crystal; space group; theory; result; experimental value
CdI2; P42/nmc; PBE; net magnetic moment μ 0.00 Bohr magnetons per atom; -
CsZn₂InF₆ (cesium zinc indium fluoride); Fm-3m; HSE06; calculated band gap E_g 4.55 eV; -
BiCdO₂Cl; P4mm; r2SCAN+rVV10; mean atomic volume 20.0 Å³ per atom; BiCdO2Cl (P21/m): volume 18.65 Å³/atom (293 K, diffraction)
Na₄Cu₄Se₃S; P4mm; DD-r2SCANH with spin-orbit coupling; calculated band gap E_g 1.59 eV; -
LiNiRuO₄ (lithium nickel ruthenium oxide); Imma; r2SCAN+U; "ρ 5.15 g/cm^3; energy above the convex hull of competing phases 7 meV atom⁻¹; D(E_F) 0.08 per eV per atom"; -
Mn6Pd6Ge5; P-62m; r2SCAN; net magnetic moment μ 1.36 Bohr magnetons per atom; -
intermetallic SmTl; P4/mmm; PBE; formation energy from the elements -0.38 eV/atom; -
Li₂Sb (lithium antimonide); P-62m; PBE; "ρ 3.81 g/cm^3; energy above the convex hull of competing phases -13 meV atom⁻¹; E_coh per atom 2.55 eV/atom; D(E_F) 0.28 per eV per atom"; Li2Sb (Mg2Ga type, P-62c): density 3.79 g/cm³ (directly measured density)
NaLa₃SnS₃ (sodium lanthanum tin sulfide); Pm-3m; r2SCAN+rVV10; "ρ 4.80 g/cm^3; energy above the convex hull of competing phases 113 meV atom⁻¹; E_coh per atom 5.14 eV/atom; D(E_F) 0.05 per eV per atom"; -
La₃AsTe₂; P6₃/mmc; r2SCAN; formation energy from the elements -1.86 eV/atom; -
ZrNbTe₂I₂; Imm2; r2SCAN+rVV10; "largest site-resolved magnetic moment 0.69 μ_B; magnetisation μ_0M 0.00 T; E(lowest non-FM order) − E(FM) -71 meV per magnetic atom"; -
intermetallic CeIrBe; C2/m; r2SCAN; mean atomic volume 18.8 Å³ per atom; -
Tl₂HgO₂ (thallium mercury oxide); R-3m; r2SCAN+rVV10; mean atomic volume 22.4 Å³ per atom; -
BeGaBS₄; I-4; derived from the RPA on formation and cohesion (on PBEsol's orbitals); RPA formation energy per S atom -1.50 eV; -
Na₂HgCl₄ (sodium mercury chloride); Cmmm; HSE06; calculated band gap E_g 3.74 eV; -
LaTcO₃ (lanthanum technetium oxide); Pnma; r2SCAN; formation energy from the elements -2.58 eV/atom; -
Gd₂CSe; R-3m; r2SCAN; "ρ 8.04 g/cm^3; energy above the convex hull of competing phases -57 meV atom⁻¹; E_coh per atom 5.85 eV/atom; D(E_F) 0.02 per eV per atom"; -
Na₂CrO₄ (sodium chromium oxide); I-42d; r2SCAN; formation energy from the elements -2.04 eV/atom; Na2CrO4 (Cmcm): formation enthalpy -1342.2 kJ/mol (298 K)
ZnNi2O4; I41/amd; r2SCAN+U; formation energy from the elements -1.22 eV/atom; -
Cu3Au-type Pt₃In; -; PBE; formation energy from the elements -0.35 eV/atom; -
YCoAl4; Pmma; r2SCAN; "ρ 4.20 g/cm^3; energy above the convex hull of competing phases 5 meV atom⁻¹; E_coh per atom 4.38 eV/atom; D(E_F) 0.29 per eV per atom"; -
CaY₂As₂Br₂; R-3m; PBE; formation energy from the elements -1.64 eV/atom; -
Cs2CaYBr6; P-3m1; r2SCAN+rVV10; formation energy from the elements -2.08 eV/atom; -
Na3FeO4; P2/c; r2SCAN+U; mean atomic volume 11.0 Å³ per atom; -